Simulation summary

Ba2AsI2 (No. 12) by r2SCAN+rVV10 → computed band gap 1.0 eV
MnFe2TiS4 (No. 111) by r2SCAN meta-GGA → density 3.30 g/cm³, energy above competing phases 125 meV/atom, cohesive energy 4.51 eV/atom
Cs4Al6O11 (No. 166) by r2SCAN meta-GGA → energy of formation -2.7 eV/atom
BaSnS3 (No. 62) by r2SCAN meta-GGA → density 4.70 g/cm³, energy above competing phases 3 meV/atom, cohesive energy 4.16 eV/atom; vs experiment: BaSnS3 (monoclinic): density = 4.14 g/cm³ (experimental)
Be3B2O3N2 (No. 36) by DFT (PBE) → energy of formation -2.0 eV/atom
Li2CrCl4 (No. 74) by r2SCAN+U → energy of formation -1.7 eV/atom
paraelectric antimony sulphoiodide by optB86b-vdW → volume 30 Å³/atom; vs experiment: volume = 29.73 Å³/atom (diffraction)
LiBe2BO4 (No. 31) by DFT (PBE) → computed least direct gap 7.74 eV
LiAl(SO4)2 (lithium aluminium sulfate) (No. 81) by HSE06 hybrid DFT → computed band gap 7.7 eV
Ga2ZrO4 (P2/m) by r2SCAN meta-GGA → computed least direct gap 2.76 eV
LuAl2B6 (Immm) by DFT (PBE) → density 5.57 g/cm³, energy above competing phases 178 meV/atom, cohesive energy 5.55 eV/atom, states at Fermi level 0.22 per eV per atom
K2VBr4F2 (I4/mmm) by r2SCAN+U → largest atomic moment 0.75 μB, magnetisation 0.00 T, lead of parallel spins over the best other order -1 meV per magnetic atom
ZrFeP (Pnma) by r2SCAN meta-GGA → density 7.01 g/cm³, cohesive energy 5.56 eV/atom
KVMoF6 (No. 8), element: V by r2SCAN+U (U by linear response) → band gap by r2SCAN+U, with its own U and no V 5.37 eV
Na2PdO2 (C2/m), no spin by r2SCAN+rVV10 → density 4.71 g/cm³, cohesive energy 3.71 eV/atom; vs experiment: Na2PdO2 (orthorhombic): density = 4.6 g/cm³ (X-ray density, X-ray diffraction)
NaBaAlF6 (No. 216) by r2SCAN meta-GGA → energy of formation -3.8 eV/atom